Simulation summary

Crystal, Symmetry, System, Theory, Result, experiment
VCuO3, #63, -, r2SCAN+D3(BJ)-ATM, formation energy -1.8 eV per atom, -
AlHfZrC, #164, -, DFT (PBEsol), lowest optical phonon at the zone centre (negative if imaginary) 61.36 cm⁻¹; resistivity from phonons at 300 K (in the basal plane) 12.55 μΩ cm; resistivity from phonons at 300 K (along c) 51.53 μΩ cm; electrons' mean free path at 300 K 11.25 nm, -
SnMgBa4, #123, -, SevenNet-0 (machine-learned potential), formation energy -0.3 eV per atom, -
rock-salt TiC, Fm-3m, +1% uniaxial strain along [110], DFT (r2SCAN), volume 10 Å³ per atom, unstrained TiC (Fm-3m): volume = 10.13 Å³/atom (diffraction)